Calculated properties

CoVNb2O8 in Cmm2, No. 35; PBE+U; ΔHf: -2.58 eV/atom
CuSbCl4 in C2/m; DFT (PBE) (remark: doubtful: it includes the strain energy of another functional's geometry); ΔHf: -0.63 eV/atom
AgGaSeTe in R3m, No. 160; r2SCAN+D3(BJ); ΔHf: -0.05 eV/atom
Sc3Fe2AlO9 in Cmmm, No. 65; DFT (PBEsol); ΔHf: -2.31 eV/atom
15R-ZnS in R3m; WC; ΔHf: -0.76 eV/atom; vs experiment: ZnS (F-43m): formation enthalpy = -206 kJ/mol (298 K, thermochemical tables)
Sc2In2YN5 in Imm2; DFT (LDA); ΔHf: -1.35 eV/atom
AgCd2InS4 in Pmn21, No. 31; DFT (PBEsol); ΔHf: -0.52 eV/atom
In2GaAl2As5 in R3m; PBEsol+D3 (remark: doubtful: it includes the strain energy of another functional's geometry); ΔHf: -0.31 eV/atom
Al8P2Bi3Sb3 in P3m1, No. 156; DFT (PBE); ΔHf: -0.11 eV/atom
ordered ZnS0.5Se0.5 in P3m1, No. 156; DFT (PBEsol); ΔHf: -0.73 eV/atom
Pd2CuSn in Pmm2, No. 25; DFT (PBEsol); ΔHf: -0.37 eV/atom
ZrPt2Si3 in Pmc21, No. 26; PET-OMat-S (machine-learned potential); ΔHf: -0.67 eV/atom
B5P3Sb2 in R3m, No. 160; PET-OMAD-S (machine-learned potential); ΔHf: 0.02 eV/atom
Sn3Se4Te2 in P3m1, No. 156; optB88-vdW; ΔHf: -0.26 eV/atom
FeMn2CSi in P4/mmm, No. 123; DFT (LDA) (remark: doubtful: it includes the strain energy of another functional's geometry); ΔHf: -0.20 eV/atom
MnPtAgPb in F-43m; DFT (PBEsol); ΔHf: 0.13 eV/atom
Cu2GaAl2 in P3m1, No. 156; MACE-MPA-0 (machine-learned potential); ΔHf: -0.14 eV/atom
NaMoS3 in Pm-3m, No. 221; DFT (PBEsol) (remark: doubtful: it includes the strain energy of another functional's geometry); ΔHf: -0.56 eV/atom
PbCO4 in P4/nbm, No. 125; DFT (PBE); ΔHf: -0.77 eV/atom
NdPr4Ni2Zn3 in P4/mmm; DFT (PBE); ΔHf: -0.26 eV/atom
RuNi3GeSi3 in Pm, No. 6; DFT (PBEsol); ΔHf: -0.55 eV/atom
Ba3HfZrSnO9 in Amm2, No. 38; SevenNet-l3i5 (machine-learned potential); ΔHf: -2.94 eV/atom
Pb3C2Ge in I-4m2, No. 119; DFT (LDA); ΔHf: 1.16 eV/atom
CdSiSeTe2 in R3m, No. 160; DFT (LDA); ΔHf: -0.09 eV/atom
bismuth monotelluride (BiTe) in P-3m1, No. 164; PBE+D3(BJ); ΔHf: -0.20 eV/atom; vs experiment: formation enthalpy = -34 kJ/mol (298 K, EMF of concentration cells)
ordered Hf0.75Ti0.25O2 in P-43m, No. 215; MACE-MPA-0+D3(BJ) (machine-learned potential); ΔHf: -3.63 eV/atom
hafnium(IV) silicate (HfSiO4) in Pmc21, No. 26; WC (remark: doubtful: it includes the strain energy of another functional's geometry); ΔHf: -2.96 eV/atom; vs experiment: HfSiO4 (hafnon (zircon structure), I41/amd): formation enthalpy = -2050.6 kJ/mol (298 K, drop solution calorimetry)
InGaN2 in Pmmn; PET-OMat-S (machine-learned potential); ΔHf: -0.02 eV/atom
CuI in Fm-3m; DFT (LDA); ΔHf: -0.20 eV/atom; vs experiment: CuI (F-43m): formation enthalpy = -67.78 kJ/mol, or -0.3512 eV/atom (298 K)
HfW in P4/mmm, No. 123; DFT (PBE) (remark: doubtful: it includes the strain energy of another functional's geometry); ΔHf: 0.37 eV/atom
thallium lead triiodide (TlPbI3) in Pm-3m, No. 221; revPBE; ΔHf: -0.62 eV/atom
RuRhPtNi in Pmmm, No. 47; DFT (PBEsol); ΔHf: 0.08 eV/atom